{"formula": "Rb2CuVTe4", "sg": "Fddd, No. 70", "case": "neutral copper vacancy", "xc": "r2SCAN+rVV10", "change in total supercell magnetisation on introducing a vacancy [Bohr magnetons]": 0.00}
{"formula": "Ba2PdSi3", "sg": "Pmm2", "xc": "r2SCAN+rVV10", "shear modulus [GPa]": 38, "E [GPa]": 95}
{"formula": "ordered BaSr1.5Ca0.5SiO5", "sg": "Pmc21, No. 26", "xc": "HSE", "calculated band gap [eV]": 5.44}
{"formula": "BeMoO4", "sg": "I-4, No. 82", "xc": "r2SCAN+rVV10", "magnetic moment [μB/atom]": 0.00}
{"formula": "CsCuTe", "sg": "P213, No. 198", "xc": "r2SCAN+rVV10, with faces that a learned potential relaxed and DFT didn't", "E_f (5 nm NP, from slabs relaxed by MLIP, not DFT) [eV per atom]": -0.591}
{"formula": "Zr6Os4Hg3(001) surface", "sg": "I4/mmm, No. 139", "case": "slab: large", "xc": "r²SCAN", "r2SCAN-calculated hydrogen adsorption energy ΔE_H [eV]": 0.49}
{"formula": "rutile CoF2", "experiment": "ordered moment 2.57 μB (rutile, powder, for Co, neutron diffraction)", "xc": "r2SCAN+U", "maximum on-site magnetic moment [Bohr magnetons]": 2.64, "saturation magnetization [T]": 0.00, "ferromagnetic stabilization energy relative to the lowest competing magnetic order [meV per magnetic atom]": -12}
{"formula": "ordered In1.5Ga0.5O3", "sg": "Pna21, No. 33", "xc": "r²SCAN", "mean atomic volume [A^3/atom]": 12.7}
{"formula": "RbNaNi2RhPtAl2Si2(001) surface", "sg": "Pmm2, No. 25", "case": "spin polarization neglected", "xc": "r2SCAN+rVV10", "surface energy γ [J m⁻²]": 0.20}
{"formula": "BaLaPd4GeSi3(001) surface", "sg": "P4/mmm, No. 123", "case": "alternative termination", "xc": "r²SCAN", "surface energy γ [J m⁻²]": 0.82}
{"formula": "Mn5As3", "sg": "Imm2, No. 44", "xc": "r²SCAN", "mass density [g/cm³]": 5.34, "ΔE vs. competing phases [meV atom⁻¹]": 58, "cohesive energy per atom [eV per atom]": 3.44, "electronic DOS g(E_F) [per eV per atom]": 0.70}
{"formula": "PbAs2O6", "sg": "P-31m, No. 162", "xc": "the study of doping limits (r2SCAN, against HSE06's band edges)", "p-type doping limit above the VBM [eV]": 0.61, "n-type dopability limit below the conduction-band minimum (CBM) [eV]": 1.03}